Task: estimate the MS2 result for D019 Fe$_3$Ge (space group P6$_3$/mmc) ((0001)-plane biaxial strain: -1.2%).
Answer: density of states within about 0.2 eV of the Fermi level 0.473 states/eV per atom, spin polarisation near the Fermi level -17.48 %, largest spin moment on one atom 2.225 μB, energy relative to the unstrained cell 4.213 meV/atom and mean in-plane stress, positive in tension -5.652 GPa
In the lab, unstrained Fe3Ge (hexagonal kagome, Mn3Sn type, P63/mmc) shows an ordered moment of 2 μB (for Fe).

Q: What does AM05 give for GeSb$_2$Se$_4$ (space group I$\bar{4}$m2)?
A: The formation energy is -0.2 eV per atom.